Calculated properties

compound & symmetry & case & functional & remark & result & experimental value \\
\hline
Al₂PAs & R3m, #160 & at a pressure of 8 GPa & GGA-PBEsol & - & hole conductivity effective mass (directional harmonic mean) 0.299 m_e & - \\
HfTi₃N₄ & Cmmm, #65 & +3% equibiaxial strain in (100) & r2SCAN meta-GGA & - & maximum first-shell bond length around titanium 2.225 Å; lattice strain perpendicular to the (100) planes -1.683 % & - \\
NaAg₄Cl₅ & C2/m, #12 & constrained to the NaAg₄Br₅ lattice & GGA-PBE & - & CBM effective mass 0.33 m_e & - \\
Sr2NBr & R-3m & - & GGA-PBE & - & theoretical energy gap 1.85 eV & - \\
La4As3 & I-43d & on the lattice of La4Sb3 & GGA-PBEsol & - & average nearest-neighbour interatomic distance 3.104 Å; mean bond length between the As site and its 8 nearest neighbours 3.323 Å & - \\
indium monotelluride (InTe) & P6₃/mmc, #194 & - & r²SCAN+rVV10 & - & bulk elastic modulus 23 GPa & InTe (I4/mcm): bulk modulus = 28.7 GPa (high-pressure diffraction) \\
Zn₅SSe₄ & R3m, #160 & - & WC & - & volume per atom 21.7 Å3/atom & - \\
wurtzite MgO & P63mc & +2.25% shear strain between [1-100] and [11-20] & rigid-ion Morse (force field) & without LO-TO splitting & highest phonon wavenumber at q = 0 (without LO–TO splitting) 611 1/cm & unstrained MgO (rocksalt, Fm-3m): highest zone-centre phonon = 396 cm⁻¹ (single crystal, 300 K, infrared spectroscopic ellipsometry) \\
Ta₃Nb₂VN₆ & P6̄, #174 & uniaxial [0001] strain of -0.5% & GGA-PBE & - & average transverse strain 0.095 % & - \\
Hg₄S₂TeSe & P4̄m2, #115 & +2.4% equibiaxial strain in (110) & CHGNet 0.3.0 (machine-learned potential) & - & elastic strain energy 1.670 meV per atom; average in-plane stress (σ_xx + σ_yy)/2 (tensile > 0) 0.374 GPa & - \\
Co₂Ni₃Si₁₀ & I4/mmm, #139 & -3% equibiaxial strain in (001) & r2SCAN meta-GGA & - & density of states N(E) averaged over approximately E_F ± 0.4 eV 0.170 states/eV per atom; elastic strain energy 18.60 meV per atom; average in-plane stress (σ_xx + σ_yy)/2 (tensile > 0) -7.999 GPa & - \\
MgCdHgSe3 & P3m1 & - & PET-OMat-S (machine-learned potential) & - & lowest optical phonon frequency at Γ (imaginary shown as negative) 25.32 1/cm & - \\
VPBr & - & 2D sheet, both in-plane lattice constants changed by -1% & GGA-PBE & doubtful & work function 3.89 eV & - \\
Pt₂SSe₃ & P1̄, #2 & - & optB88-vdW & doubtful: it relaxed to a cell whose proportions differ from the given one's by over 8% & E_f -0.41 eV per atom & - \\
Cd₂AsCl & P3m1, #156 & +1.2% equibiaxial strain in (0001) & PET-OMAD-S+D3(BJ) (machine-learned potential) & doubtful: it relaxed to a cell whose proportions differ from the given one's by over 8% & volume per atom 27.2 Å3/atom & - \\
Lu₂LaAlO₆ & I4/m, #87 & - & GGA-PBEsol & - & volume per atom 12.9 Å3/atom & - \\